Calculated properties

orthorhombic Se2Si (biaxially strained by -3% in the (001) plane) was studied in rev-vdW-DF2, where its V/N equals 26.1 Å³ per atom. Experimentally, unstrained Se2Si (Ibam) has a volume of 28.25 Å³/atom (diffraction).
Au3NiSn3 [R-3, No. 148] was studied in PET-OMat-S (machine-learned potential), where its V/N equals 20.7 Å³ per atom.
Within HSE06, AlGe3Ni4Y2 [P-4m2, No. 115] is found to have a V/N of 15.8 Å³ per atom.
F6K2Ru [P-3m1, No. 164] was studied in LDA, where its V/N equals 13.1 Å³ per atom.
ordered Ta0.8Nb0.2W [P4/mmm, No. 123] was studied in HSE06, where its V/N equals 16.7 Å³ per atom.
Within SCAN, Be4GeOs [F-43m, No. 216] is found to have a V/N of 9.5 Å³ per atom.
Within r2SCAN, CoCuTa2 [I4/mmm, No. 139] is found to have a V/N of 14.4 Å³ per atom.
Co2Fe5Ni5 [C2/m, No. 12] was studied in r2SCAN, where its V/N equals 11.2 Å³ per atom.
In2O5Pb3Se [P4/mmm, No. 123] was studied in LDA, where its V/N equals 16.8 Å³ per atom.
Within EAM (force field), Co8MoTi2W [P3m1, No. 156] is found to have a V/N of 13.0 Å³ per atom.
Ni2Si2TiW [P2_1/m, No. 11] (P = 7.5 GPa) was studied in PET-OMat-S (machine-learned potential), where its V/N equals 12.5 Å³ per atom.
Within SCAN+rVV10, AgCrF2Te [P4/mmm, No. 123] (parallel spin configuration) is found to have a V/N of 17.5 Å³ per atom.
Within HSE06, Li3MgRh4Zn4 [Cm, No. 8] is found to have a V/N of 13.6 Å³ per atom.
Within r2SCAN, Ga2Al4P5As [Cm] is found to have a V/N of 20.8 Å³ per atom.
Within rVV10, NbS4Sn [P2/m, No. 10] is found to have a V/N of 22.5 Å³ per atom.
Within r2SCAN, Zr3Te2Se [R32] is found to have a V/N of 22.8 Å³ per atom.
Al4AsN2P [Cm, No. 8] was studied in MACE-MPA-0 (machine-learned potential), where its V/N equals 15.6 Å³ per atom.
Within r2SCAN, Mn2RhN [P-6m2] is found to have a V/N of 9.9 Å³ per atom.
Within MACE-MPA-0+D3(BJ) (machine-learned potential), SnSeO [P31] (-0.5% biaxial strain in the (0001) plane) is found to have a V/N of 24.4 Å³ per atom.
Within PET-OMAD-S (machine-learned potential), BaO6SbSrY [I-4, No. 82] is found to have a V/N of 14.4 Å³ per atom.
Within r2SCAN, Ni3Sn [P63/mmc] (+2% uniaxial strain along [11-20]) is found to have a V/N of 12.7 Å³ per atom. Experimentally, unstrained Ni3Sn (P63/mmc) has a volume of 12.89 Å³/atom (diffraction).
Within MACE-MPA-0 (machine-learned potential), Cu12Zn3Sn [P4/mmm] is found to have a V/N of 13.0 Å³ per atom.
CCl3F3Pb [C2/m, No. 12] was studied in rVV10, where its V/N equals 23.4 Å³ per atom.
Ir5Pt3Ni2 [Cm] (Cm order with 55% unlike pairs) was studied in PBEsol, where its V/N equals 13.7 Å³ per atom.
Y2Mo2O7 [Fd-3m] (+0.8% uniaxial strain along [001]) was studied in PBEsol, where its V/N equals 12.1 Å³ per atom. In experiments on unstrained Y2Mo2O7 (Fd-3m), the volume is 12.17 Å³/atom (diffraction).
Within PET-MAD-S 1.6 (machine-learned potential), cubic LaO3Ti [Pm-3m, No. 221] (P = 8 GPa) is found to have a V/N of 11.6 Å³ per atom. Experimentally, LaO3Ti (Pm-3m) at ambient pressure has a volume of 12.05 Å³/atom (diffraction).
Within HSE06+D3, CH3N3O2S [P-1, No. 2] (under uniaxial strain of +2% in the [001] direction) is found to have a V/N of 11.5 Å³ per atom. In experiments on unstrained CH3N3O2S (P-1), the volume is 11.45 Å³/atom (120 K, diffraction).
In2Cu2Hf2Se5S [Pm] (+1.5% uniaxial strain along [100]) was studied in PBEsol, where its V/N equals 22.9 Å³ per atom.
Within r2SCAN+D3(BJ), C4Cl6 [C2/m, No. 12] (remark: doubtful) is found to have a V/N of 25.5 Å³ per atom.
Within HSE06+D3, C2F6Se [P2_1/m, No. 11] (remark: doubtful: two programs disagree under rev-vdW-DF2) is found to have a V/N of 15.0 Å³ per atom.
Within r2SCAN, RuSb [Pnma, No. 62] (biaxially strained by +0.8% in the (010) plane) is found to have a V/N of 18.6 Å³ per atom. In experiments on unstrained RuSb (Pnma), the volume is 18.15 Å³/atom (diffraction).
Within PBEsol, As2In3N [P3m1, No. 156] is found to have a V/N of 23.6 Å³ per atom.